Simulation summary

With PBEsol, we obtain for SrC2 [C2/m] (remark: without LO-TO splitting) a top optical phonon of 1878 cm⁻¹. Measurements on SrC2 (I4/mmm) find a highest zone-centre phonon of 1852 cm⁻¹ (Raman).